{"formula": "GeSb2SeTe3", "sg": "R3m", "case": "-1.5% uniaxial strain along [11-20]", "xc": "optB88-vdW", "energy difference ΔE with respect to the unstrained lattice [meV atom⁻¹]": 1.153, "axial stress under uniaxial loading (tensile positive) [GPa]": -0.785}
{"formula": "NiSb3", "sg": "Im-3", "case": "-1% biaxial strain in the (110) plane", "xc": "MACE-MPA-0 (machine-learned potential)", "average volume per atom [Å³/atom]": 24.5}
{"formula": "tetragonal HfNbC2", "sg": "No. 123", "xc": "r2SCAN", "Debye temperature from elastic constants [K]": 652.5}
{"formula": "trigonal W3MoS2Se6", "sg": "No. 156", "case": "uniaxially strained by -1% along [1-100]", "xc": "rev-vdW-DF2", "average volume per atom [Å³/atom]": 20.1}
{"formula": "trigonal LaAgOS (lanthanum silver oxysulfide)", "sg": "No. 156", "case": "shear strain of +4.5% between the [1-100] and [0001] directions", "xc": "PBE", "mean nearest-neighbour (NN) spacing [Å]": 2.425, "shortest center-to-vertex distance in the Ag coordination polyhedron [Å]": 2.426, "distance from Ag to its farthest first-shell neighbor [Å]": 2.427}
{"formula": "rhombohedral BaCaTi2O6", "sg": "No. 160", "xc": "rigid-ion Morse (force field)", "remark": "doubtful", "polycrystalline longitudinal elastic wave velocity vl [km/s]": 7.654, "polycrystalline transverse sound velocity [km/s]": 4.348, "Debye temperature from elastic constants [K]": 625.8}
{"formula": "orthorhombic Mn2CoNi", "sg": "No. 47", "xc": "PET-OMat-S (machine-learned potential)", "remark": "not the ground state", "formation enthalpy [eV/atom]": 0.01}
{"formula": "Al5C3N", "sg": "P63mc", "xc": "PBEsol", "orientationally averaged effective hole mass (harmonic average) [m_e]": 0.865}
{"formula": "trigonal TiSiO4 (titanium orthosilicate)", "sg": "No. 164", "xc": "r2SCAN", "orientationally averaged effective hole mass (harmonic average) [m_e]": 1.164}
{"formula": "Hf2ZrS2Se4", "case": "sheet, +2% biaxial strain in its plane", "xc": "HSE06@PBE", "ionization energy [eV]": 6.37}
{"formula": "rhombohedral CoPd", "sg": "No. 166", "case": "biaxial ε∥ = -0.75%, (10-10) plane", "xc": "PBE", "DOS within ~0.2 eV of EF [states/eV per atom]": 1.169, "mean magnitude of the group velocity on the Fermi surface [10⁵ m/s]": 3.354, "spin polarisation of the electronic states near the Fermi level [%]": -76.51, "highest spin magnetic moment among all atomic sites [μB]": 1.927, "energy difference ΔE with respect to the unstrained lattice [meV atom⁻¹]": 1.488, "average in-plane normal stress (+ tensile, − compressive) [GPa]": -2.417, "expt.": "unstrained Co0.5Pd0.5 (alloy, Fm-3m): ordered moment = 1.97 μB (for Co, magnetic diffuse neutron scattering)"}
{"formula": "8H-zinc sulfide", "sg": "No. 186", "xc": "LDA", "orientationally averaged effective hole mass (harmonic average) [m_e]": 0.397, "expt.": "ZnS (phase not stated): hole mass = 0.58 m_e (300 K, zincblende and wurtzite not distinguished)"}
{"formula": "monoclinic Rb2Mn6O13", "sg": "No. 12", "xc": "PBE+U", "highest spin magnetic moment among all atomic sites [μB]": 3.420}
{"formula": "orthorhombic SnGeSi2O8", "sg": "No. 47", "xc": "PBE", "electron band mass [m_e]": 0.30}
{"formula": "tetragonal ordered Ca0.5Sr0.5O2", "sg": "No. 97", "xc": "vdW-DF2", "calculated band gap Eg [eV]": 2.29}
{"formula": "tetragonal GeS2 (germanium disulfide)", "sg": "No. 137", "case": "biaxial ε∥ = -4.5%, (001) plane", "xc": "PBE+D3(BJ)", "ε(0)": 9.2}
{"formula": "hexagonal YMn6Sn6 (Y166)", "sg": "No. 191", "xc": "WC", "DOS within ~0.4 eV of EF [states/eV per atom]": 0.595, "spin polarisation of the electronic states near the Fermi level [%]": -15.96, "highest spin magnetic moment among all atomic sites [μB]": 2.355, "expt.": "ordered moment = 2.15 μB (for Mn, roughly, at 2 K, by neutron diffraction)"}
{"formula": "monoclinic Ga2Al2N3Sb", "sg": "No. 6", "xc": "SCAN", "DOS within ~0.2 eV of EF [states/eV per atom]": 0.229}
{"formula": "rhombohedral Hf2W3N5", "sg": "No. 166", "xc": "LAK", "calculated band gap Eg [eV]": 0.00}
{"formula": "rhombohedral GaAl3As3P", "sg": "No. 160", "xc": "GFN1-xTB (tight binding)", "Hill-averaged shear modulus GH [GPa]": 31.09, "polycrystalline Young's modulus (Hill) [GPa]": 80.44, "elastic stiffness c11 [GPa]": 113.8, "elastic stiffness c12 [GPa]": 44.59, "elastic stiffness c13 [GPa]": 36.73, "elastic stiffness c33 [GPa]": 121.2}
{"formula": "monoclinic MoAs2 (molybdenum diarsenide)", "sg": "No. 12", "case": "shear strain of +1.8% between the [001] and [010] directions", "xc": "PBEsol", "DOS within ~0.2 eV of EF [states/eV per atom]": 0.343, "energy difference ΔE with respect to the unstrained lattice [meV atom⁻¹]": 1.310, "shear stress [GPa]": 1.394}
{"formula": "cubic Mg2Mn6Pt4Si", "sg": "No. 227", "xc": "PBE", "unit-cell edge length a [Å]": 12.25}
{"formula": "monoclinic Ag3Cu5O4", "sg": "No. 5", "xc": "mBJ", "calculated direct band gap [eV]": 0.758}
{"formula": "trigonal Cd2HgZnS4", "sg": "No. 156", "case": "uniaxially strained by -1% along [11-20]", "xc": "PBEsol", "average volume per atom [Å³/atom]": 23.5}
{"formula": "orthorhombic AuAg9In2", "sg": "No. 65", "case": "uniaxially strained by +0.8% along [100]", "xc": "r²SCAN+rVV10", "DOS within ~0.4 eV of EF [states/eV per atom]": 0.281}
{"formula": "Mg4Bi2O9", "sg": "P-3c1", "xc": "PBE", "lowest zone-center optical phonon frequency (negative if imaginary) [cm⁻¹]": 67.79}
{"formula": "monoclinic Ga4Al3N4As3", "sg": "No. 8", "xc": "PBEsol", "calculated band gap Eg [eV]": 0.00}
{"formula": "monoclinic NiVSbO6", "sg": "No. 9", "xc": "r²SCAN+rVV10", "remark": "not the ground state", "highest spin magnetic moment among all atomic sites [μB]": 1.585}
{"formula": "L12 TiAl3", "sg": "Pm-3m", "xc": "PBEsol", "DOS within ~0.2 eV of EF [states/eV per atom]": 0.578, "Hill-averaged shear modulus GH [GPa]": 74.76, "polycrystalline Young's modulus (Hill) [GPa]": 183.5, "energy relative to the I4/mmm phase [meV atom⁻¹]": 27.09, "Poisson's ratio (Voigt–Reuss–Hill average)": 0.227, "polycrystalline longitudinal elastic wave velocity vl [km/s]": 7.806, "expt.": "TiAl3 (D0_22, I4/mmm): Young's modulus = 215.7 GPa; TiAl3 (tI8, I4/mmm): shear modulus = 93 GPa (polycrystal, average of single-crystal constants); TiAl3 (I4/mmm): Poisson's ratio = 0.16 (single crystal)"}
{"formula": "monoclinic MgMnOS", "sg": "No. 8", "xc": "PBEsol+U", "highest spin magnetic moment among all atomic sites [μB]": 4.147}
{"formula": "tetragonal SnHgS2", "sg": "No. 115", "xc": "LDA", "average volume per atom [Å³/atom]": 28.3}
{"formula": "cubic FeCoAgPb", "sg": "No. 216", "xc": "PBEsol", "remark": "doubtful", "DOS within ~0.2 eV of EF [states/eV per atom]": 0.648, "spin polarisation of the electronic states near the Fermi level [%]": -47.27}